DFT results

At the Vashishta (force field) level, moganite (SiO2) shows an atomic volume of 13 Å³/atom. When it is measured, the volume is 12.67 Å³/atom (298 K, diffraction).